According to SevenNet-0 (machine-learned potential), Y₂Hf₃TiRh₆ (space group I4mm, No. 107) has an E_f of -0.9 eV per atom. At the DFT (PBEsol) level, the (110) face of chalcopyrite InGaSb₂ (d_slab = 8.9 Å) shows an E_vac − E_VBM of 4.6 eV. At the DFT (PBEsol) level, the (10-11) surface of Ag2Cu5 (space group R-3m) (11.5 Å film) shows a density of states N(E) averaged over approximately EF ± 0.2 eV of 0.311 states/eV per atom. At the r2SCAN+SOC level, the (101) face of La₂Sb (space group P4/nmm, No. 129) (d_slab = 4.1 Å) (remark: doubtful: it includes the strain energy of another functional's geometry) shows a surface formation energy of 0.9 J/m2. At the DFT (PBEsol) level, RbNa2Au3Sb2 (space group R-3m) shows a ρ of 7.630 g/cm^3, a ⟨dNN⟩ of 2.952 Å, a lattice constant a of 5.850 Å, a cell parameter along the c axis of 21.28 Å and a Sb–neighbour distance averaged over the 3 closest atoms of 2.690 Å. At the DFT (PBEsol) level, VNi₅ (space group Cmmm, No. 65) shows a Debye temperature from elastic constants of 522.1 K. According to hybrid DFT (HSE06), the point defect V_Au[0] (site 1 of 3) in MnAu₅Zn₂ (space group Pbam, No. 55) (32-atom cell, chemical potentials of the pure elements) (remark: doubtful: it includes the strain energy of another functional's geometry) has an E_f of 0.6 eV. At the DFT (PBEsol) level, vanadium on the Sn site in ZnGa₂SnN₄ (space group Pmm2, No. 25) (1 out of 4) shows a total spin moment per cell of 0.969 μ_B and a largest local spin magnetic moment μ_spin of 0.728 μ_B. According to hybrid DFT (HSE06), Sr₂RhAgN (space group P4/mmm, No. 123) has a bulk modulus of 66 GPa. At the DFT (r2SCAN) level, a neutral Ge vacancy (next to 1 Ni, 3 Pt and 6 Ti) in Ti4Pt3NiGe4 (space group Amm2) (24-atom cell) shows a computed largest gap near EF of 0.313 eV and a computed occupied-unoccupied gap of 0.000 eV. At the SevenNet-0 (machine-learned potential) level, SrIrGe3 (space group I4mm) shows an E_f of -0.5 eV per atom. At the DFT (r2SCAN) level, Rb₂LaNb₂O₇Cl (space group P4/mmm, No. 123) shows a lattice constant a of 3.886 Å and a cell parameter along the c axis of 15.07 Å. Measurements on it find a = 3.887, c = 14.91 Å (powder, diffraction). According to EAM (force field), Ni3Fe3Cu2 (space group Cmmm) has a volume per atom of 12 Å^3/atom. According to vdW-DF-cx, the point defect Hg_Al in Zr₆RhAl₂ (space group P-62m, No. 189) (1 out of 6) has a density of states N(E) averaged over approximately EF ± 0.4 eV of 1.083 states/eV per atom. At the OFR2 level, Ba₂OHI (space group C2/m, No. 12) shows an electron effective mass m* of 1.32 m₀. At the WC level, the (100) face of Zn₃Sb₂ (space group P-1, No. 2) (d_slab = 4.2 Å) (remark: doubtful: it includes the strain energy of another functional's geometry) shows a surface formation energy of 0.4 J/m2. At the hybrid DFT (HSE06) level, the point defect Liᵢ[0] in Cd₃In₂GeO₈ (space group Cm, No. 8) (28-atom supercell) shows a computed largest gap near EF of 1.585 eV and a computed occupied-unoccupied gap of 0.000 eV. At the PET-OMAD-S+D3(BJ) (machine-learned potential) level, Be₄Si₃CN₈ (space group C2, No. 5) shows a volume per atom of 8 Å^3/atom. According to DFT (PBEsol), the (0001) face of Mg₆In₈Ga (space group R-3, No. 148) (d_slab = 12.2 Å) (remark: doubtful) has a density of states N(E) averaged over approximately EF ± 0.2 eV of 0.357 states/eV per atom. At the SevenNet-0 (machine-learned potential) level, the point defect Al_Hg (site 1 of 3) in Hg₃Zn₄Te₇ (space group P1, No. 1) (1 out of 6) shows a substitution energy E_sub of -0.7 eV. According to DFT (r2SCAN), the point defect Si_In (8-fold site) in In₁₀Sn₄Bi (space group I4/m, No. 87) (1 out of 20) has a density of states N(E) averaged over approximately EF ± 0.4 eV of 0.424 states/eV per atom. At the DFT (LDA) level, the point defect In_Au in MgAu₂Sn (space group P4/mmm, No. 123) (1 out of 16) (remark: doubtful: it includes the strain energy of another functional's geometry) shows a substitution energy E_sub of 0.8 eV. At the HSE06+D3 level, a free-standing 2D crystal of Y₂CI₂ (space group R-3m, No. 166) (number of layers: 2) shows a cleaving energy of 0.2 J/m2. According to DFT (PBEsol), the point defect Sn_Al (site 1 of 4) in NiCu₅Al₄ (space group P3m1, No. 156) (Sn doping level: 8.33%) has a lattice constant a of 2.637 Å, a cell parameter along the c axis of 22.67 Å, an average bond length at the dopant site (12 nearest neighbors) of 3.199 Å and a relative change in mean atomic volume of 5.614 %. At the DFT (PBEsol) level, the point defect V_Pd[0] in Pd₂Ag₇ (space group P-62m, No. 189) (27-atom supercell) shows a density of states N(E) averaged over approximately EF ± 0.4 eV of 0.293 states/eV per atom. At the DFT (LDA) level, Cd substituting for Ge in pyrite-type GeN2 (space group Pa-3) (1 in 8) (remark: doubtful: it includes the strain energy of another functional's geometry) shows a substitution energy E_sub of 3.6 eV. At the DFT (r2SCAN) level, the point defect Cᵢ[0] in TiCrIr₆ (space group P-6m2, No. 187) (24-atom cell, chemical potentials of the pure elements) shows an E_f of 2.0 eV. At the hybrid DFT (HSE06) level, the (110) face of Zr₃GaN (space group Cmcm, No. 63) (d_slab = 12.9 Å) shows a density of states N(E) averaged over approximately EF ± 0.2 eV of 0.570 states/eV per atom. According to hybrid DFT (HSE06), the point defect Pt_Sc[0] in ScPt₅P (space group P4/mmm, No. 123) (28-atom cell, chemical potentials of the pure elements) (remark: doubtful: it includes the strain energy of another functional's geometry) has an E_f of 5.8 eV. At the hybrid DFT (HSE06) level, a free-standing 2D crystal of Sn₂InSbTe₅ (space group Cmc2₁, No. 36) (number of layers: 2) shows an E_vac − E_VBM of 4.8 eV. At the DFT (PBEsol) level, VSe (space group Cmcm, No. 63) shows a largest local spin magnetic moment μ_spin of 2.001 μ_B. According to MS0, the (110) face of Mg₃IrAu₂ (space group P4/mmm, No. 123) (d_slab = 6.6 Å) (remark: doubtful) has a density of states N(E) averaged over approximately EF ± 0.2 eV of 0.396 states/eV per atom.